Simulation summary

monoclinic Ge5SiN8 (No. 6), biaxially strained by -3.6% in the (001) plane
functional: GGA-PBEsol
average volume per atom: 11.5 A^3/atom

α-LiAlO2 (No. 166), biaxially strained by -2.4% in the (0001) plane
functional: SevenNet-l3i5 (machine-learned potential)
average volume per atom: 8.0 A^3/atom
observed: unstrained LiAlO2 (P41212): volume 10.52 Å³/atom (diffraction)

trigonal Sn2CGe (No. 156)
functional: r2SCAN+D3(BJ)
average volume per atom: 21.8 A^3/atom

trigonal Cd2SSe (No. 156), biaxially strained by -2.4% in the (0001) plane
functional: MACE-MPA-0 (machine-learned potential)
average volume per atom: 27.4 A^3/atom

cubic NaBiHfTiO6 (No. 216)
functional: MACE-MPA-0+D3(BJ) (machine-learned potential)
average volume per atom: 12.6 A^3/atom

Ag (Fm-3m), +3% uniaxial strain along [110]
functional: MACE-MPA-0 (machine-learned potential)
average volume per atom: 18.2 A^3/atom
observed: unstrained Ag (Fm-3m): volume 17.06 Å³/atom (diffraction)

InGaAlN3 (P3m1)
functional: GGA-PBEsol
average volume per atom: 12.4 A^3/atom

rhombohedral Ga2NP (No. 166)
functional: rev-vdW-DF2
average volume per atom: 13.5 A^3/atom

rhombohedral FeBrI (No. 160)
functional: rev-vdW-DF2
average volume per atom: 27.2 A^3/atom

rhombohedral Al5PAs4 (No. 160), biaxially strained by +3% in the (0001) plane
functional: PET-OMAD-S (machine-learned potential)
average volume per atom: 23.4 A^3/atom

tetragonal AlSiGeNbO8 (No. 119)
functional: SevenNet-l3i5 (machine-learned potential)
average volume per atom: 10.5 A^3/atom

rhombohedral AgNO3 (No. 161), under uniaxial strain of -2% in the [0001] direction
functional: MACE-MPA-0+D3(BJ) (machine-learned potential)
remark: doubtful: it relaxed to a cell whose proportions differ from the given one's by over 8%
average volume per atom: 12.9 A^3/atom
observed: unstrained AgNO3 (Pbca): volume 12.97 Å³/atom (diffraction)

monoclinic Al2TaNbO8 (No. 8)
functional: SevenNet-l3i5 (machine-learned potential)
average volume per atom: 12.2 A^3/atom

B2 HfRu (Pm-3m)
functional: CHGNet 0.3.0 (machine-learned potential)
average volume per atom: 17.1 A^3/atom
observed: volume 16.77 Å³/atom (diffraction)

tetragonal Hf3ZrS8 (No. 111)
functional: GGA-PBEsol
average volume per atom: 19.7 A^3/atom

trigonal YAl5N6 (No. 164)
functional: r²SCAN
average volume per atom: 9.2 A^3/atom

CuPt-ordered InGaAs2
functional: r2SCAN+rVV10
average volume per atom: 25.4 A^3/atom

1T-SnS2
functional: PBE+D3(BJ)
average volume per atom: 22.5 A^3/atom

orthorhombic tridymite (SiO2) (C2221), +1% biaxial strain in the (100) plane
functional: BKS (force field)
average volume per atom: 15.2 A^3/atom
observed: unstrained SiO2 (C2221): volume 15.08 Å³/atom (diffraction)

tetragonal CdHfAs2O8 (No. 119), biaxially strained by -0.8% in the (001) plane
functional: GGA-PBEsol
average volume per atom: 12.0 A^3/atom

hexagonal Sn (No. 194)
functional: LAK
average volume per atom: 38.0 A^3/atom
observed: Sn (I41/amd): volume 27.05 Å³/atom (diffraction)

tetragonal Cs2PbSnI6 (No. 83), under an applied pressure of 6 GPa
functional: SevenNet-l3i5 (machine-learned potential)
average volume per atom: 39.4 A^3/atom

orthorhombic PdCuSn2 (No. 58)
functional: MACE-MPA-0 (machine-learned potential)
average volume per atom: 20.1 A^3/atom

monoclinic BaS2 (No. 15)
functional: GGA-PBEsol
average volume per atom: 28.2 A^3/atom
observed: volume 29.04 Å³/atom (diffraction)